First-principles data

Calculations on the titanium cobalt silicide TiCoSi (space group P2_1/m) with DFT (r2SCAN) yield an energy of formation of -0.74 eV/atom.
Calculations on the strontium tin arsenide Sr3SnAs4 (space group Pnma) with r2SCAN+rVV10 yield an energy of formation of -0.99 eV/atom.
With DFT (r2SCAN), we obtain for Mg3Ni2Sn2 intermetallic (space group R-3m) a nearest neighbours (Ni–Sn) of 2.58 Å, a nearest neighbours (Mg–Ni) of 2.71 Å and a nearest neighbours (Mg–Mg) of 2.91 Å.
Experimentally, PdTe (P63/mmc) has a band gap of 0 eV (a metal, no gap). With hybrid DFT (HSE06), we obtain for kotulskite (PdTe) (space group P6_3/mmc) a theoretical band gap of 0.00 eV.
Calculations on CrSe3O8H (space group P2_1/c) with r2SCAN+U yield a distance to the next valence band of its spin of 0.00 eV.
Calculations on SrFeGa3 intermetallic (space group Pm-3m) with DFT (r2SCAN) yield a wavelength (dip in reflectance) of 720 nm and a reflectance (dip in reflectance) of 50 %.
With r2SCAN+rVV10, we obtain for the barium zirconium sulfide Ba3ZrS5 (space group I4/mcm) a field gradient Vzz (Zr) of -3.42 ×10²¹ V/m², a field gradient's asymmetry (Zr) of 0.00, a quadrupole coupling size (Zr) of 14.6 MHz and a highest NQR line (Zr) of 4.37 MHz.
With hybrid DFT (HSE06), we obtain for the silver manganese aluminum telluride Ag2MnAlTe4 (space group I-4) a theoretical gap of one spin of 2.59 eV.
With DFT (r2SCAN), we obtain for Mg3IrPt2 intermetallic (space group Cmmm) a permittivity at 633 nm (ε1) of -13 and a permittivity at 633 nm (ε2) of 19.
Calculations on the potassium iron selenide KFe2Se3 (space group Cmcm) with r2SCAN with spin–orbit coupling yield an orbital moments (spins along [1 0.02 0], Fe) of 0.057 μB and an orbital moments (spins along c, Fe) of 0.062 μB.
Calculations on the cadmium cobalt chloride CdCoCl4 (space group C2/m) with hybrid DFT (HSE06) yield a sizes of the largest moments within atomic spheres (Co) of 2.70 μB.
With DFT (r2SCAN), we obtain for MnRu5 (space group Cm) a nearest neighbours (Mn–Ru) of 2.61 Å and a nearest neighbours (Ru–Ru) of 2.62 Å.
Calculations on Ru2Sr2As2N (space group C2/m) with DFT (r2SCAN) yield a plasma frequency of 2.67 eV, a rms Fermi velocity of 3.51 ×10⁵ m/s, a resistivity times mean free path of 26.3 ×10⁻¹⁶ Ω m², a lowest plasma frequency of 1.39 eV, a highest plasma frequency of 3.19 eV and a resistivity times mean free path along best axis of 18.5 ×10⁻¹⁶ Ω m².
With r2SCAN+rVV10, we obtain for AlSiSe3 (space group P-31m) an electron density of states mass of 0.19 m_e, an effective density of conduction states at 300 K of 2.1e+18 per cm³, a distance to the next conduction band of 0.49 eV, a hole mass of 1.2 m_e, a hole density of states mass of 5.1 m_e and an effective density of valence states at 300 K of 2.9e+20 per cm³.
With r2SCAN+U, we obtain for the francium lithium chromium fluoride Fr2LiCrF6 (space group P-3m1) a site moments (Cr) of 2.40 μB.
Calculations on BaO2 (space group Pnma) with DFT (r2SCAN) yield a bulk over shear modulus of 1.81, a longitudinal sound speed of 4.53 km/s, a transverse sound speed of 2.55 km/s, a mean sound speed of 2.84 km/s, a Debye temperature of 331 K and a minimum lattice thermal conductivity of 0.82 W/(m K).